{"compound": "cubic RbK3Cl4", "space_group": "Pm-3m, no. 221", "method": "PET-OMAD-S (machine-learned potential)", "heat of formation [eV per atom]": -1.98}
{"compound": "rhombohedral BaSr2Al3Si3H3", "space_group": "R3, no. 146", "method": "GGA-PBEsol", "heat of formation [eV per atom]": -0.48}
{"compound": "TiW3Al2C2", "space_group": "P3m1", "method": "GGA-PBEsol", "heat of formation [eV per atom]": -0.28}
{"compound": "RbO3Cl", "space_group": "R3m", "experiment": "formation enthalpy = -392.4 kJ/mol, or -0.8134 eV/atom (298 K)", "method": "SevenNet-0 (machine-learned potential)", "heat of formation [eV per atom]": -0.79}
{"compound": "RhCu", "space_group": "Pmmn", "method": "GGA-PBEsol", "heat of formation [eV per atom]": 0.08}
{"compound": "trigonal PbAl2C2", "space_group": "P-3m1, no. 164", "method": "GGA-PBE", "remark": "doubtful: it includes the strain energy of another functional's geometry", "heat of formation [eV per atom]": 0.36}
{"compound": "hexagonal Mo2AsB", "space_group": "P-6m2, no. 187", "method": "r²SCAN", "heat of formation [eV per atom]": -0.17}
{"compound": "cubic Mg2AgRh", "space_group": "Fm-3m, no. 225", "method": "BLYP", "heat of formation [eV per atom]": -0.49}
{"compound": "tetragonal Cu2MoRu", "space_group": "P4/mmm, no. 123", "method": "GGA-PBEsol", "heat of formation [eV per atom]": 0.28}
{"compound": "cubic HfPdSi", "space_group": "F-43m, no. 216", "method": "AM05", "heat of formation [eV per atom]": -0.78}
{"compound": "cubic NbVIr6", "space_group": "Fm-3m, no. 225", "method": "PET-OMAD-S (machine-learned potential)", "heat of formation [eV per atom]": -0.53}
{"compound": "tetragonal NiPtCu2", "space_group": "I4/mmm, no. 139", "method": "r²SCAN", "heat of formation [eV per atom]": -0.06}
{"compound": "orthorhombic NbMoN2", "space_group": "Imm2, no. 44", "method": "PET-MAD-S 1.6 (machine-learned potential)", "heat of formation [eV per atom]": -0.90}
{"compound": "cubic VWSi", "space_group": "F-43m, no. 216", "method": "GGA-PBEsol", "heat of formation [eV per atom]": 0.56}
{"compound": "rhombohedral MoWC2", "space_group": "R-3m, no. 166", "method": "SCAN", "remark": "doubtful: it includes the strain energy of another functional's geometry", "heat of formation [eV per atom]": 0.28}
{"compound": "tetragonal Zr2Ni", "space_group": "I4/mcm, no. 140", "experiment": "formation enthalpy = -93.5 kJ/mol (by direct synthesis calorimetry)", "method": "MACE-MPA-0 (machine-learned potential)", "heat of formation [eV per atom]": -0.33}